crystal; space group; case; theory; result; experiment
rhombohedral Ta4Pb3O13; R3m; temperature: 300; Boltzmann equation in r2SCAN; "isotropic average of the lattice thermal conductivity tensor at 300 K (Boltzmann transport, r2SCAN meta-GGA) 1.94 W/mK; smallest eigenvalue of the κL tensor at 300 K (r2SCAN-BTE) 1.70 W/mK; max/min LTC anisotropy at 300 K (DFT-r2SCAN + BTE) 1.21; average frequency-normalised phonon broadening at 300 K at the r2SCAN level 4.0 %; off-diagonal share of the lattice thermal conductivity at 300 K from r2SCAN Boltzmann transport 31.96 %"; -
KFeO2; Pbca; -; r2SCAN+U; V/N 15.6 Å3/atom; volume 15.55 Å³/atom (diffraction)